* S3SeTaW in P3m1: LAK electronic density of states near the Fermi level (within about 0.2 eV) 0.383 states/eV per atom
* chalcopyrite AGSe, on the lattice of NaGaSe2: PBEsol+D3 (remark: doubtful: the gap is so narrow that the bands may be crossed or inverted) calculated E_gap 0.03 eV; vs measured: unstrained AgGaSe2 (I-42d): band gap = 1.83 eV